First-principles data

| Compound | Symmetry | Case | Theory | Remark | Result | measured |
|---|---|---|---|---|---|---|
| Ga1 Te2 Y1 | Amm2 | - | PBEsol | doubtful: the gap is so narrow that the bands may be inverted | hole effective mass (harmonic mean over directions) 0.226 m_0 | - |
| Al2 Ga3 P2 Sb3 | R3m | +1% biaxial strain in the (0001) plane, other dimensions held | PET-OMAD-S (machine-learned potential) | without LO-TO splitting | highest-frequency Γ mode without LO–TO splitting 359 cm^-1 | - |
| In1 Sc1 Se1 Te2 | R-3m | on the lattice of BiScSeTe2 | r2SCAN+rVV10 | - | lowest zone-center optical phonon frequency (negative if imaginary) -40.71 cm^-1 | - |
| Cu2 S4 Si1 Sr1 | I-42m | +2.4% biaxial strain in the (001) plane | HSE06 | - | V/N 20.1 Å³/atom | - |
| AgTlTe | Pnma | - | r2SCAN+SOC | doubtful: it includes the strain energy of another functional's geometry | formation energy from the elements -0.22 eV atom⁻¹ | formation enthalpy = -64 kJ/mol (at 298 K, by electromotive force measurements) |
| Mg2 Pd2 Y1 | I4/mmm | - | PBEsol | without LO-TO splitting | highest-frequency Γ mode without LO–TO splitting 346 cm^-1 | - |
| Cr2 Mn1 Zr1 | F-43m | - | BEEF-vdW | - | lowest zone-center optical phonon frequency (negative if imaginary) 234.2 cm^-1 | - |
| Ba1 Ga4 O8 Sr1 | P-31m | - | r2SCAN+D4 | - | orientationally averaged electronic relative permittivity εr,∞ 3.267; mean long-wavelength refractive index 1.808; double refraction (ne − no) -0.059 | - |
| LuGa3Al2P6 | P3m1 | - | DD-r2SCANH | - | calculated smallest valence-to-conduction band gap at the same k-point 2.354 eV | - |
| Pb5 Se3 Te2 | R3m | - | HSE06 | - | V/N 41.5 Å³/atom | - |
| Ba1 Nb1 O6 Sc1 Sr1 | Cm | - | HLE16 | - | orientationally averaged electronic relative permittivity εr,∞ 4.741; mean long-wavelength refractive index 2.178 | - |
| Bi1 Ca1 Mg2 N1 | P4/mmm | - | PBEsol+D3 | - | V/N 18.7 Å³/atom | - |